Computed values

With DFT (PBEsol), we obtain for a neutral Se-on-S antisite (next to 2 Bi and 4 Sc) in a sheet of ScBiSSeTe (20-atom cell) (remark: doubtful) a valence band maximum below the vacuum level of 5.5 eV.
Calculations on the cristobalite-type BAsO4 (100) surface (I-4) (6.9 Å film) with DFT (PBE) yield an avg. NN distance r_NN of 1.500 Å, a slab thickness d between the centres of the outermost atoms of 7.161 Å and a shortest nearest-neighbor distance of 1.408 Å.
Calculations on a 2D sheet of trigonal AlBCO (P3m1) (2 layers) with rev-vdW-DF2 yield an avg. NN distance r_NN of 1.712 Å, a thickness t measured between outermost atomic centres of 8.438 Å and an average interlayer spacing of 5.635 Å.
Calculations on orthorhombic CoNiAl2 (Pmm2) with DFT (r2SCAN) yield a calculated band-gap energy of 0.0 eV.
With DFT (PBEsol), we obtain for trigonal ordered Cs0.5Rb0.5Cl (P-3m1) a lattice parameter a of 4.612 Å, a unit-cell parameter c of 8.169 Å, a volumetric mass density of 3.192 g/cm3, an avg. NN distance r_NN of 3.324 Å and a shortest nearest-neighbor distance of 3.291 Å.
Calculations on a neutral Mo vacancy in C15 ZrMo2 (Fd-3m) (24-atom cell) with r²SCAN+rVV10 yield an electronic DOS in a window of about ±0.4 eV centered on the Fermi energy of 0.793 states/eV per atom.
With r²SCAN+D3(BJ), we obtain for ScCl3 (R-3) a directional harmonic mean hole mass ⟨1/m_h*⟩⁻¹ of 1.497 m₀.
With DFT (PBE), we obtain for the (10-10) surface of Hf2ZrC3 (P-3m1) (8.5 Å film) an electronic DOS in a window of about ±0.2 eV centered on the Fermi energy of 0.643 states/eV per atom.
Calculations on orthorhombic Ti3MoCN (Imm2) with DFT (PBEsol) yield a formation enthalpy of -0.9 eV atom⁻¹.
With DFT-LDA, we obtain for Ta on the Mo site (TaMo) in hexagonal SnMoS4 (P-6m2) (1 in 4) (remark: doubtful: it includes the strain energy of another functional's geometry) a substitutional energy of -1.1 eV.
With MACE-MPA-0 (machine-learned potential), we obtain for hexagonal TaSi2 a V/N of 14 Å³/atom. As measured, it has a volume of 14.47 Å³/atom (diffraction).
With RPBE, we obtain for a neutral P interstitial in InAl2P3 (P3m1) (24-atom cell) (remark: doubtful: the moment doesn't fit the electron count, so bands are partly filled on this k-mesh) a total magnetization of the cell of 0.780 μB and a maximum local spin moment of 0.325 μB.
With DFT (PBEsol), we obtain for a neutral C interstitial in WMoN2 (P3m1) (36-atom cell) a largest atomic shift in the host crystal of 1.150 Å.
With PET-MAD-S 1.6 (machine-learned potential), we obtain for Ca6N2AsP (Pmn21) a S-wave velocity of the polycrystalline material of 3.786 km s⁻¹ and a Θ_D (elastic) of 451.9 K.
With rev-vdW-DF2, we obtain for monoclinic SbAsO4 (P21/m) a V/N of 15 Å³/atom. Measurements on it find a volume of 14.65 Å³/atom (diffraction).
Calculations on Zn substituting for Ga (site 1 of 2) in In3Ga2Sb5 (Cm) (1 in 6) with DFT (r2SCAN) yield a lattice parameter a of 14.96 Å, a b-axis length of 4.489 Å, a unit-cell parameter c of 11.06 Å, an average distance from the impurity site to the 4 nearest atoms of 2.649 Å and a relative change in volume per atom of -0.357 %.
Calculations on neutral Zn on the Ge site (ZnGe) in trigonal ZnGeN2 (P3m1) (36-atom cell) with DFT (PBEsol) yield a mean outward relaxation of the nearest neighbours around the defect of 0.123 Å and a largest atomic shift in the host crystal of 0.125 Å.
With DFT (r2SCAN), we obtain for rhombohedral NaYS2 (R-3m) a V/N of 23 Å³/atom. Experiment gives it a volume of 22.49 Å³/atom (302 K, diffraction).
With PET-OMAD-S+D3(BJ) (machine-learned potential), we obtain for Ga2Al3P2As3 (Imm2) a bulk modulus B of 77 GPa.
With DFT (PBE), we obtain for the hexagonal Sc2Pb (10-10) surface (P63/mmc) (8.9 Å film) a workfunction of 3.6 eV.
With DFT (PBEsol), we obtain for a neutral C vacancy (site 3 of 3) in Ti8C5 (R-3m) (26-atom cell, C-rich) a ΔE_f of 2.1 eV.
With DFT (r2SCAN), we obtain for a neutral Al vacancy (VAl) in monoclinic CoAl (C2/m) (36-atom cell, Al-rich) (remark: doubtful: it includes the strain energy of another functional's geometry) a ΔE_f of 2.7 eV.
With DFT (r2SCAN), we obtain for the antifluorite K2PtBr6 (111) surface (5.8 Å film) a valence band maximum below the vacuum level of 6.6 eV.
Calculations on In on the Cr site (InCr) in trigonal Mo3CrN4 (P-3m1) (1 in 4) with optB88-vdW yield an electronic DOS in a window of about ±0.4 eV centered on the Fermi energy of 0.474 states/eV per atom.
Calculations on a neutral Ge vacancy (site 2 of 2) in Si4CGe3 (Amm2) (32-atom cell) with DFT (PBEsol) yield an electronic DOS in a window of about ±0.4 eV centered on the Fermi energy of 0.200 states/eV per atom.
With r²SCAN+D3(BJ), we obtain for the trigonal InAlNSb (11-20) surface (P3m1) (9.7 Å film) an electronic DOS in a window of about ±0.2 eV centered on the Fermi energy of 0.086 states/eV per atom.
With HSEsol, we obtain for a slab model of the (100) surface of KAlF4 (about 7 Å thick (on the ordered crystal's own axes), with H for the outermost F) a valence band maximum below the vacuum level of 8.1 eV.
With AM05, we obtain for CuAu-ordered InGaP2 (P-4m2) a ΔH_mix relative to GaP (F-43m) and InP (F-43m) of 25.18 meV/atom.
With r²SCAN+rVV10, we obtain for NbWSTe3 (P3m1) an electronic DOS in a window of about ±0.4 eV centered on the Fermi energy of 0.481 states/eV per atom.
Calculations on the (001) surface of orthorhombic PtSi (Pnma) (5.9 Å film) with DFT (r2SCAN) (remark: doubtful: it includes the strain energy of another functional's geometry) yield a surface energy of 1.6 J m-2.
Calculations on the fluorite-type LaH2 (110) surface (5.9 Å film) with DFT (PBE) yield an electronic DOS in a window of about ±0.2 eV centered on the Fermi energy of 0.386 states/eV per atom.
Calculations on trigonal ordered GaAs0.5Sb0.5 (P3m1) with PET-OMAD-S (machine-learned potential) yield a formation enthalpy of -0.2 eV atom⁻¹.